Relaxed structures from a DFT study of interstitial Co in WSe2 (P63/mmc)

They can include metastable forms and reference structures, such as a clean host or a free molecule. Learned potentials proposed many of the starting structures, and made any amorphous part.

A periodic cell (CoSe76W38, charge +1, atomic moments summing to 2 μB), relaxed in r2SCAN+rVV10:
115
Lattice="-11.5501 -8.5737 0 -13.2001 5.7158 0 -6.6001 0 -13.1509" pbc="T T T"
Se -16.519 -7.628 -11.478
Se -24.754 -4.757 -11.516
Se -21.45 -4.758 -11.515
Se -18.148 -4.768 -11.504
Se -14.846 -4.756 -11.513
Se -26.397 -1.9 -11.514
Se -23.099 -1.901 -11.52
Se -19.798 -1.906 -11.516
Se -16.498 -1.906 -11.516
Se -13.195 -1.897 -11.515
Se -9.891 -1.896 -11.504
Se -8.228 0.945 -11.477
Se -24.745 0.96 -11.516
Se -21.45 0.955 -11.515
Se -18.148 0.953 -11.514
Se -14.854 0.959 -11.515
Se -11.553 0.958 -11.514
Se -19.798 3.838 -11.477
Se -16.507 3.819 -11.505
W -23.1 -3.804 -9.855
W -13.196 -3.803 -9.853
W -21.45 -0.95 -9.855
W -18.148 -0.952 -9.853
W -24.746 -0.948 -9.854
W -14.849 -0.948 -9.854
W -13.202 1.911 -9.853
W -18.149 -6.651 -9.809
W -14.838 -6.658 -9.846
W -26.402 -3.805 -9.848
W -19.798 -3.809 -9.848
W -16.498 -3.809 -9.847
W -8.26 -0.955 -9.809
W -11.546 -0.946 -9.847
W -23.096 1.912 -9.848
W -19.799 1.896 -9.846
W -16.502 1.91 -9.847
W -9.91 1.916 -9.847
W -18.138 4.761 -9.809
Se -16.485 -7.609 -8.165
Se -21.454 -4.756 -8.186
Se -14.842 -4.755 -8.185
Se -11.548 -4.76 -8.189
Se -18.148 -4.741 -8.168
Se -26.393 -1.897 -8.185
Se -23.098 -1.901 -8.19
Se -19.8 -1.9 -8.189
Se -16.497 -1.9 -8.189
Se -13.2 -1.899 -8.188
Se -9.914 -1.909 -8.168
Se -18.15 0.949 -8.185
Se -21.448 0.951 -8.186
Se -14.849 0.955 -8.189
Se -11.554 0.962 -8.185
Se -8.262 0.965 -8.165
Se -19.798 3.799 -8.165
Se -16.484 3.806 -8.169
Se -13.197 3.816 -8.189
Se -18.153 -6.674 -4.961
Se -14.866 -6.663 -4.982
Se -11.551 -6.657 -4.986
Se -23.088 -3.822 -4.986
Se -19.796 -3.819 -4.966
Se -16.501 -3.812 -4.962
Se -13.2 -3.807 -4.966
Se -9.902 -3.808 -4.965
Se -18.15 -0.959 -4.962
Se -14.854 -0.958 -4.962
Se -11.55 -0.957 -4.962
Se -8.252 -0.957 -4.961
Se -4.957 -0.961 -4.966
Se -21.436 -0.948 -4.982
Se -19.802 1.902 -4.961
Se -16.509 1.898 -4.966
Se -13.202 1.883 -4.983
Se -9.895 1.899 -4.965
Se -14.865 4.752 -4.986
W -13.212 -7.618 -3.342
W -21.44 -4.774 -3.304
W -18.148 -4.769 -3.298
W -14.848 -4.768 -3.304
W -11.551 -4.754 -3.305
W -8.254 -4.769 -3.303
W -23.09 -1.903 -3.341
W -19.804 -1.911 -3.303
W -16.501 -1.909 -3.297
W -13.202 -1.906 -3.298
W -9.9 -1.907 -3.296
W -6.604 -1.91 -3.297
W -18.154 0.946 -3.298
W -8.25 0.947 -3.296
W -4.948 0.947 -3.303
W -14.852 0.951 -3.304
W -11.552 0.951 -3.303
W -16.513 3.8 -3.305
W -13.201 3.793 -3.342
Se -11.551 -6.696 -1.673
Se -23.122 -3.802 -1.673
Se -14.831 4.771 -1.674
Se -14.843 -6.676 -1.646
Se -19.797 -3.815 -1.637
Se -16.496 -3.816 -1.635
Se -13.202 -3.811 -1.637
Se -9.901 -3.813 -1.636
Se -6.605 -3.818 -1.635
Se -21.458 -0.961 -1.646
Se -18.155 -0.96 -1.635
Se -14.852 -0.951 -1.635
Se -11.552 -0.951 -1.635
Se -8.251 -0.957 -1.631
Se -4.953 -0.957 -1.637
Se -16.504 1.899 -1.638
Se -13.202 1.91 -1.647
Se -9.9 1.9 -1.636
Se -6.596 1.899 -1.635
Co -0.007 -0.005 0

A periodic cell (CoSe36W18, charge +2, net moment 3 μB), relaxed in HSE06:
55
Lattice="9.9001 0 0 4.95 8.5737 0 0 0 13.1509" pbc="T T T"
Co 3.3 1.908 0.475
Se 1.564 0.904 1.715
Se 5.04 0.902 1.711
Se 8.25 0.958 1.691
Se 6.612 3.819 1.68
Se 9.893 3.819 1.678
Se 3.3 3.918 1.712
Se 4.954 6.668 1.689
Se 8.252 6.661 1.677
Se 11.549 6.67 1.683
W 3.296 1.901 3.317
W 6.613 1.923 3.345
W 9.877 1.923 3.346
W 4.974 4.764 3.345
W 8.248 4.762 3.333
W 11.519 4.769 3.345
W 6.604 7.591 3.346
W 9.89 7.59 3.345
W 13.194 7.616 3.338
Se 1.656 0.956 4.976
Se 4.945 0.956 4.975
Se 8.249 0.952 4.997
Se 3.3 3.806 4.974
Se 6.611 3.818 5.004
Se 9.894 3.817 5.005
Se 4.949 6.668 4.998
Se 8.252 6.661 5.006
Se 11.551 6.669 5
Se 3.301 1.905 8.177
Se 6.616 1.909 8.157
Se 9.882 1.907 8.158
Se 4.963 4.773 8.157
Se 8.251 4.763 8.184
Se 11.535 4.774 8.155
Se 6.593 7.603 8.157
Se 9.903 7.601 8.155
Se 13.197 7.617 8.181
W 1.61 0.93 9.793
W 5.001 0.927 9.793
W 8.253 0.961 9.825
W 6.598 3.81 9.824
W 9.913 3.808 9.823
W 3.302 3.869 9.793
W 4.959 6.667 9.825
W 8.254 6.682 9.823
W 11.546 6.666 9.825
Se 3.3 1.905 11.314
Se 6.601 1.9 11.474
Se 9.897 1.899 11.473
Se 4.948 4.764 11.475
Se 8.251 4.762 11.469
Se 11.548 4.765 11.477
Se 6.594 7.619 11.473
Se 9.902 7.616 11.477
Se 13.197 7.617 11.474

A periodic cell (CoSe36W18, charge +1, net moment 2 μB), relaxed in HSE06 with forces of up to 0.13 eV/Å left:
55
Lattice="9.9001 0 0 4.95 8.5737 0 0 0 13.1509" pbc="T T T"
Co 3.199 1.863 0.478
Se 1.514 0.876 1.71
Se 5.033 0.924 1.689
Se 8.251 0.964 1.698
Se 6.619 3.823 1.686
Se 9.901 3.815 1.685
Se 3.315 3.897 1.691
Se 4.959 6.665 1.698
Se 8.253 6.669 1.685
Se 11.556 6.673 1.689
W 3.295 1.901 3.307
W 6.612 1.925 3.348
W 4.974 4.761 3.348
W 8.259 4.767 3.34
W 11.534 4.763 3.343
W 9.894 7.606 3.343
W 13.199 7.62 3.344
W 9.872 1.924 3.365
W 6.603 7.586 3.365
Se 1.665 0.962 4.978
Se 4.941 0.964 4.971
Se 8.244 0.953 5.008
Se 3.305 3.797 4.971
Se 6.618 3.821 5.004
Se 9.905 3.827 5.01
Se 4.947 6.664 5.008
Se 8.267 6.666 5.009
Se 11.554 6.671 4.995
Se 3.304 1.906 8.168
Se 6.619 1.908 8.153
Se 9.89 1.904 8.161
Se 4.964 4.776 8.152
Se 8.248 4.761 8.179
Se 11.531 4.771 8.151
Se 6.596 7.611 8.161
Se 9.9 7.6 8.152
Se 13.197 7.618 8.178
W 1.63 0.941 9.8
W 4.997 0.931 9.787
W 8.255 0.96 9.823
W 6.598 3.809 9.819
W 9.909 3.808 9.82
W 3.304 3.863 9.786
W 4.959 6.669 9.822
W 8.253 6.679 9.82
W 11.543 6.665 9.819
Se 3.33 1.922 11.34
Se 6.598 1.898 11.469
Se 9.903 1.899 11.472
Se 4.945 4.763 11.468
Se 8.247 4.76 11.468
Se 11.55 4.761 11.47
Se 6.598 7.623 11.473
Se 9.9 7.619 11.471
Se 13.195 7.615 11.47

A periodic cell (CoSe36W18, net moment 1 μB), relaxed in HSE06 with forces of up to 0.19 eV/Å left:
55
Lattice="9.9001 0 0 4.95 8.5737 0 0 0 13.1509" pbc="T T T"
Co 3.208 1.951 0.563
Se 1.535 0.856 1.622
Se 5.018 0.925 1.63
Se 3.336 3.951 1.618
Se 8.248 0.958 1.669
Se 6.618 3.822 1.66
Se 9.903 3.809 1.652
Se 4.956 6.664 1.67
Se 8.253 6.657 1.655
Se 11.548 6.671 1.669
W 3.282 1.911 3.236
W 6.604 1.928 3.317
W 9.885 1.916 3.32
W 4.981 4.767 3.33
W 8.26 4.759 3.315
W 11.537 4.755 3.312
W 6.605 7.582 3.328
W 9.881 7.605 3.313
W 13.199 7.614 3.315
Se 1.678 0.964 4.932
Se 4.919 0.972 4.925
Se 3.306 3.781 4.934
Se 8.248 0.953 4.967
Se 6.62 3.813 4.98
Se 9.908 3.81 4.974
Se 4.949 6.67 4.982
Se 8.261 6.661 4.977
Se 11.546 6.667 4.963
Se 3.304 1.902 8.207
Se 6.608 1.906 8.19
Se 9.893 1.905 8.189
Se 4.954 4.765 8.189
Se 8.25 4.763 8.203
Se 11.544 4.764 8.19
Se 6.597 7.613 8.188
Se 9.902 7.611 8.189
Se 13.199 7.619 8.202
W 1.637 0.942 9.835
W 4.978 0.94 9.84
W 8.255 0.96 9.85
W 3.306 3.834 9.838
W 6.6 3.812 9.848
W 9.909 3.809 9.847
W 4.958 6.668 9.848
W 8.253 6.678 9.848
W 11.55 6.667 9.848
Se 3.31 1.895 11.449
Se 6.601 1.903 11.5
Se 9.904 1.9 11.5
Se 4.947 4.76 11.499
Se 8.25 4.763 11.496
Se 11.551 4.76 11.501
Se 6.599 7.624 11.5
Se 9.903 7.615 11.502
Se 13.199 7.618 11.498

A periodic cell (CoSe36W18, charge -1), relaxed in HSE06 with forces of up to 0.11 eV/Å left:
55
Lattice="9.9001 0 0 4.95 8.5737 0 0 0 13.1509" pbc="T T T"
Co 3.286 1.897 0.613
Se 1.562 0.906 1.566
Se 5.032 0.921 1.568
Se 6.606 3.815 1.637
Se 9.9 3.813 1.635
Se 3.311 3.896 1.565
Se 4.955 6.665 1.649
Se 8.251 6.67 1.635
Se 11.55 6.669 1.65
Se 8.249 0.963 1.651
W 3.293 1.9 3.224
W 6.601 1.921 3.299
W 9.888 1.918 3.299
W 4.963 4.755 3.297
W 8.249 4.763 3.29
W 11.537 4.753 3.292
W 6.605 7.605 3.297
W 9.886 7.611 3.293
W 13.197 7.618 3.292
Se 1.677 0.969 4.913
Se 4.923 0.969 4.912
Se 8.249 0.952 4.947
Se 3.301 3.779 4.912
Se 9.9 3.815 4.947
Se 4.95 6.669 4.946
Se 8.252 6.669 4.946
Se 11.55 6.668 4.941
Se 6.609 3.817 4.951
Se 3.299 1.905 8.234
Se 6.599 1.906 8.213
Se 9.898 1.904 8.211
Se 4.951 4.76 8.213
Se 8.251 4.763 8.222
Se 11.548 4.762 8.213
Se 6.598 7.617 8.211
Se 9.899 7.619 8.213
Se 13.2 7.619 8.219
W 1.644 0.948 9.867
W 4.962 0.949 9.87
W 8.254 0.961 9.867
W 3.303 3.825 9.872
W 6.602 3.811 9.867
W 9.91 3.808 9.868
W 4.96 6.668 9.866
W 8.253 6.679 9.868
W 11.549 6.669 9.864
Se 3.294 1.902 11.54
Se 6.597 1.902 11.52
Se 9.902 1.899 11.521
Se 4.949 4.761 11.52
Se 8.252 4.762 11.515
Se 11.55 4.763 11.521
Se 6.598 7.623 11.522
Se 9.901 7.62 11.521
Se 13.199 7.619 11.513

A periodic cell (CoSe36W18, charge +3), relaxed in HSE06:
55
Lattice="9.9001 0 0 4.95 8.5737 0 0 0 13.1509" pbc="T T T"
Co 14.81 8.546 -0.001
Se 1.631 0.942 1.646
Se 4.95 0.953 1.627
Se 3.296 3.811 1.627
Se 6.609 3.818 1.628
Se 9.907 3.815 1.642
Se 8.255 6.675 1.641
Se 11.56 6.677 1.643
Se 8.281 0.944 1.656
Se 4.958 6.7 1.658
W 3.297 1.906 3.276
W 6.589 1.907 3.269
W 9.892 1.918 3.306
W 4.94 4.752 3.268
W 8.25 4.767 3.282
W 11.55 4.766 3.285
W 6.609 7.609 3.309
W 9.9 7.627 3.283
W 13.19 7.621 3.309
Se 1.657 0.966 4.931
Se 4.952 0.973 4.923
Se 8.239 0.973 4.939
Se 3.309 3.811 4.925
Se 6.596 3.815 4.918
Se 9.902 3.831 4.938
Se 4.951 6.659 4.936
Se 8.265 6.673 4.941
Se 11.547 6.674 4.94
Se 3.31 1.899 8.206
Se 6.587 1.903 8.205
Se 9.9 1.909 8.213
Se 4.95 4.742 8.204
Se 8.262 4.762 8.222
Se 11.539 4.758 8.218
Se 6.614 7.608 8.209
Se 9.899 7.603 8.221
Se 13.186 7.604 8.207
W 1.668 0.959 9.839
W 8.241 0.959 9.835
W 4.957 6.657 9.834
W 4.955 0.946 9.863
W 3.296 3.816 9.859
W 6.609 3.814 9.86
W 9.905 3.815 9.874
W 8.258 6.668 9.876
W 11.547 6.665 9.873
Se 3.296 1.904 11.501
Se 6.597 1.903 11.502
Se 9.894 1.872 11.499
Se 4.946 4.763 11.499
Se 8.244 4.756 11.519
Se 11.547 4.759 11.518
Se 6.57 7.632 11.494
Se 9.898 7.62 11.518
Se 13.222 7.635 11.477

A periodic cell (CoSe36W18, charge +2, net moment 3 μB), relaxed in DD-RSH-CAM with forces of up to 0.12 eV/Å left:
55
Lattice="9.9001 0 0 4.95 8.5737 0 0 0 13.1509" pbc="T T T"
Co 3.3 1.909 0.435
Se 1.557 0.9 1.743
Se 5.048 0.897 1.738
Se 8.25 0.96 1.708
Se 6.613 3.819 1.697
Se 9.893 3.819 1.694
Se 3.3 3.927 1.738
Se 4.955 6.667 1.707
Se 8.252 6.661 1.694
Se 11.547 6.669 1.7
W 3.296 1.902 3.352
W 6.617 1.927 3.369
W 9.873 1.926 3.369
W 4.978 4.766 3.369
W 8.25 4.763 3.353
W 11.516 4.771 3.368
W 6.605 7.586 3.369
W 9.89 7.587 3.368
W 13.193 7.615 3.358
Se 1.652 0.954 5.002
Se 4.95 0.954 5
Se 8.249 0.951 5.021
Se 3.301 3.811 5
Se 6.615 3.82 5.028
Se 9.892 3.818 5.03
Se 4.948 6.668 5.022
Se 8.252 6.659 5.03
Se 11.551 6.669 5.024
Se 3.301 1.905 8.149
Se 6.622 1.911 8.133
Se 9.876 1.908 8.134
Se 4.968 4.777 8.133
Se 11.53 4.777 8.131
Se 6.591 7.597 8.133
Se 9.903 7.596 8.131
Se 8.251 4.763 8.168
Se 13.196 7.617 8.165
W 1.601 0.925 9.763
W 5.01 0.921 9.764
W 8.253 0.961 9.809
W 6.597 3.809 9.806
W 9.914 3.807 9.805
W 3.302 3.879 9.764
W 4.959 6.667 9.809
W 8.253 6.684 9.805
W 11.543 6.665 9.809
Se 3.301 1.905 11.255
Se 6.598 1.899 11.458
Se 9.9 1.897 11.457
Se 4.946 4.762 11.459
Se 8.251 4.762 11.453
Se 11.55 4.762 11.462
Se 6.595 7.622 11.457
Se 9.901 7.619 11.461
Se 13.196 7.616 11.46

A periodic cell (CoSe36W18, charge +1, net moment 2 μB), relaxed in DD-RSH-CAM with forces of up to 0.14 eV/Å left:
55
Lattice="9.9001 0 0 4.95 8.5737 0 0 0 13.1509" pbc="T T T"
Co 3.211 1.868 0.474
Se 1.504 0.871 1.714
Se 5.053 0.91 1.699
Se 8.252 0.963 1.705
Se 6.619 3.823 1.694
Se 9.9 3.816 1.693
Se 3.312 3.922 1.7
Se 4.959 6.665 1.705
Se 8.254 6.668 1.692
Se 11.555 6.672 1.699
W 3.295 1.901 3.298
W 6.614 1.926 3.361
W 9.87 1.927 3.375
W 4.976 4.763 3.361
W 8.259 4.768 3.351
W 11.531 4.766 3.357
W 6.604 7.583 3.374
W 9.894 7.602 3.357
W 13.199 7.619 3.354
Se 1.67 0.964 4.982
Se 4.934 0.967 4.977
Se 8.245 0.952 5.021
Se 3.304 3.79 4.978
Se 6.619 3.821 5.018
Se 9.902 3.825 5.024
Se 4.947 6.664 5.021
Se 8.264 6.665 5.023
Se 11.555 6.671 5.011
Se 6.621 1.909 8.141
Se 9.887 1.904 8.149
Se 4.966 4.777 8.141
Se 11.53 4.773 8.14
Se 6.595 7.609 8.149
Se 9.9 7.598 8.14
Se 3.303 1.906 8.154
Se 8.249 4.762 8.17
Se 13.197 7.618 8.169
W 1.625 0.938 9.787
W 4.999 0.928 9.774
W 8.254 0.96 9.816
W 6.598 3.809 9.812
W 9.91 3.808 9.812
W 3.303 3.866 9.774
W 4.959 6.669 9.815
W 8.253 6.68 9.812
W 11.543 6.664 9.812
Se 3.327 1.919 11.314
Se 6.597 1.897 11.463
Se 9.903 1.899 11.467
Se 4.944 4.762 11.463
Se 8.248 4.76 11.463
Se 11.551 4.76 11.465
Se 6.598 7.623 11.467
Se 9.9 7.62 11.465
Se 13.195 7.615 11.466

A periodic cell (CoSe36W18, net moment 1 μB), relaxed in DD-RSH-CAM with forces of up to 0.38 eV/Å left:
55
Lattice="9.9001 0 0 4.95 8.5737 0 0 0 13.1509" pbc="T T T"
Co 3.227 1.873 0.489
Se 1.515 0.873 1.698
Se 5.044 0.925 1.683
Se 8.242 0.963 1.692
Se 6.627 3.826 1.682
Se 9.897 3.811 1.675
Se 3.326 3.913 1.683
Se 4.953 6.663 1.692
Se 8.249 6.665 1.674
Se 11.552 6.671 1.689
W 3.281 1.905 3.305
W 8.262 4.77 3.339
W 11.531 4.756 3.336
W 9.883 7.598 3.339
W 13.197 7.619 3.341
W 6.622 1.94 3.356
W 9.863 1.924 3.358
W 4.992 4.767 3.355
W 6.6 7.572 3.361
Se 1.661 0.957 4.978
Se 4.936 0.965 4.97
Se 8.245 0.952 5.01
Se 3.307 3.8 4.97
Se 6.631 3.828 5.014
Se 9.905 3.822 5.008
Se 4.948 6.667 5.012
Se 8.263 6.666 5.011
Se 11.548 6.666 4.986
Se 3.301 1.905 8.158
Se 6.619 1.91 8.154
Se 9.885 1.907 8.157
Se 4.963 4.774 8.154
Se 8.251 4.763 8.18
Se 11.534 4.77 8.153
Se 6.596 7.605 8.154
Se 9.901 7.602 8.153
Se 13.194 7.617 8.178
W 1.628 0.937 9.791
W 4.989 0.936 9.788
W 8.255 0.956 9.825
W 6.601 3.812 9.823
W 9.91 3.81 9.825
W 3.304 3.852 9.789
W 4.957 6.672 9.825
W 8.252 6.68 9.823
W 11.545 6.664 9.824
Se 3.312 1.91 11.343
Se 6.597 1.899 11.475
Se 9.909 1.898 11.478
Se 4.944 4.763 11.474
Se 8.25 4.762 11.476
Se 11.554 4.758 11.479
Se 6.6 7.629 11.478
Se 9.899 7.624 11.477
Se 13.195 7.616 11.479

A periodic cell (CoSe36W18, charge +3), relaxed in DD-RSH-CAM with forces of up to 0.12 eV/Å left:
55
Lattice="9.9001 0 0 4.95 8.5737 0 0 0 13.1509" pbc="T T T"
Co 14.82 8.553 0.001
Se 1.645 0.95 1.707
Se 4.953 0.957 1.681
Se 8.26 0.957 1.711
Se 3.303 3.812 1.681
Se 6.605 3.816 1.682
Se 9.905 3.812 1.69
Se 4.959 6.676 1.712
Se 8.253 6.674 1.69
Se 11.559 6.675 1.689
W 3.301 1.908 3.338
W 6.586 1.91 3.339
W 4.943 4.75 3.339
W 8.246 4.764 3.341
W 11.55 4.763 3.34
W 9.898 7.627 3.339
W 9.895 1.917 3.362
W 6.607 7.614 3.365
W 13.188 7.617 3.362
Se 1.66 0.967 4.99
Se 4.951 0.967 4.984
Se 8.243 0.968 4.992
Se 3.304 3.816 4.985
Se 6.602 3.82 4.984
Se 9.904 3.83 4.989
Se 4.952 6.666 4.991
Se 8.264 6.674 4.991
Se 11.546 6.674 4.99
Se 3.308 1.901 8.155
Se 6.589 1.902 8.154
Se 9.898 1.905 8.155
Se 4.949 4.744 8.154
Se 8.253 4.757 8.16
Se 11.545 4.753 8.158
Se 6.608 7.609 8.153
Se 9.896 7.609 8.159
Se 13.188 7.606 8.153
W 4.955 0.949 9.805
W 1.666 0.96 9.783
W 8.244 0.959 9.781
W 3.301 3.814 9.803
W 6.608 3.813 9.804
W 9.903 3.819 9.806
W 4.955 6.658 9.782
W 8.261 6.665 9.807
W 11.543 6.663 9.804
Se 9.897 1.894 11.437
Se 6.589 7.623 11.435
Se 13.199 7.621 11.429
Se 3.295 1.902 11.454
Se 6.599 1.901 11.455
Se 4.946 4.764 11.454
Se 8.247 4.759 11.464
Se 11.545 4.76 11.463
Se 9.897 7.617 11.463

A periodic cell (CoSe36W18, charge -1), relaxed in DD-RSH-CAM with forces of up to 0.26 eV/Å left:
55
Lattice="9.9001 0 0 4.95 8.5737 0 0 0 13.1509" pbc="T T T"
Co 3.291 1.901 0.608
Se 1.563 0.907 1.566
Se 5.039 0.921 1.57
Se 8.25 0.96 1.644
Se 6.61 3.816 1.637
Se 9.899 3.811 1.629
Se 3.315 3.903 1.565
Se 4.954 6.667 1.643
Se 8.249 6.668 1.629
Se 11.55 6.67 1.643
W 3.302 1.908 3.23
W 6.604 1.916 3.301
W 9.884 1.917 3.302
W 4.962 4.758 3.298
W 8.252 4.763 3.292
W 11.533 4.753 3.292
W 6.604 7.601 3.301
W 9.883 7.607 3.295
W 13.197 7.619 3.292
Se 1.678 0.97 4.918
Se 4.923 0.966 4.922
Se 3.297 3.784 4.919
Se 11.547 6.667 4.944
Se 8.249 0.95 4.955
Se 6.608 3.816 4.953
Se 9.898 3.813 4.954
Se 4.949 6.67 4.953
Se 8.248 6.668 4.953
Se 3.299 1.905 8.228
Se 6.6 1.904 8.206
Se 9.897 1.904 8.207
Se 4.953 4.761 8.207
Se 8.251 4.761 8.217
Se 11.547 4.761 8.207
Se 6.599 7.616 8.206
Se 9.901 7.617 8.208
Se 13.2 7.619 8.213
W 1.641 0.947 9.865
W 4.965 0.947 9.867
W 8.251 0.96 9.867
W 3.302 3.829 9.869
W 6.601 3.809 9.865
W 9.91 3.809 9.869
W 4.958 6.669 9.867
W 8.254 6.677 9.867
W 11.552 6.668 9.865
Se 3.289 1.905 11.52
Se 6.595 1.903 11.526
Se 9.9 1.899 11.526
Se 4.949 4.761 11.525
Se 8.25 4.761 11.52
Se 11.549 4.764 11.526
Se 6.598 7.62 11.525
Se 9.902 7.619 11.524
Se 13.199 7.62 11.52

A periodic cell (CoSe36W18, charge -1), relaxed in DD-RSH-CAM with forces of up to 0.20 eV/Å left:
55
Lattice="9.9001 0 0 4.95 8.5737 0 0 0 13.1509" pbc="T T T"
Co 3.291 1.918 0.535
Se 1.521 0.878 1.639
Se 5.075 0.886 1.638
Se 3.308 3.969 1.627
Se 8.251 0.964 1.695
Se 6.611 3.816 1.662
Se 9.894 3.815 1.656
Se 4.96 6.664 1.69
Se 8.25 6.658 1.663
Se 11.541 6.664 1.68
W 3.304 1.914 3.292
W 6.611 1.943 3.346
W 9.878 1.943 3.349
W 4.987 4.755 3.345
W 8.25 4.757 3.332
W 11.513 4.763 3.341
W 9.88 7.584 3.344
W 13.188 7.607 3.329
W 6.617 7.579 3.351
Se 1.671 0.965 4.96
Se 4.935 0.96 4.964
Se 8.25 0.952 4.992
Se 3.299 3.799 4.968
Se 6.615 3.818 5.012
Se 9.894 3.819 5.009
Se 4.953 6.667 4.992
Se 8.253 6.656 5.008
Se 11.541 6.665 4.993
Se 3.302 1.905 8.186
Se 6.612 1.911 8.157
Se 9.883 1.904 8.155
Se 4.966 4.767 8.158
Se 8.255 4.766 8.195
Se 11.532 4.772 8.156
Se 6.589 7.606 8.158
Se 9.905 7.599 8.155
Se 13.195 7.618 8.186
W 1.607 0.928 9.802
W 5.003 0.916 9.805
W 8.251 0.968 9.832
W 6.597 3.805 9.832
W 9.92 3.796 9.833
W 3.3 3.875 9.804
W 4.962 6.662 9.831
W 8.251 6.697 9.833
W 11.54 6.662 9.83
Se 3.303 1.903 11.367
Se 6.592 1.902 11.494
Se 9.905 1.894 11.496
Se 4.947 4.756 11.492
Se 8.254 4.766 11.48
Se 11.552 4.763 11.495
Se 6.591 7.629 11.494
Se 9.904 7.62 11.496
Se 13.197 7.618 11.487
